Computed values

tetragonal LaC2
functional: SCAN
atomic volume: 17.0 Å³ per atom
lab value: volume = 16.95 Å³/atom (diffraction)

Ag2MoI4O14 (C2/c)
functional: r²SCAN0
calculated bandgap: 4.54 eV

Bi2CdS4 (C2/m)
functional: revPBE
E_form: -0.39 eV/atom

spinel CdFe2O4 (Fd-3m)
functional: vdW-DF2
atomic volume: 12.7 Å³ per atom

Gd3Ga5O12 (Ia-3d)
functional: r²SCAN0
calculated bandgap: 6.45 eV
lab value: band gap = 5.7 eV (garnet, 298 K)

Tl4Ta2S11 (P-1)
functional: r²SCAN+rVV10, corrected for spin-orbit coupling
E_form: -0.63 eV/atom

D022 VNi3 (I4/mmm)
functional: r²SCAN+rVV10
E_form: -0.23 eV/atom

RbAuCl4 (C2/c)
functional: vdW-DF-cx
calculated direct gap E_g^dir: 1.92 eV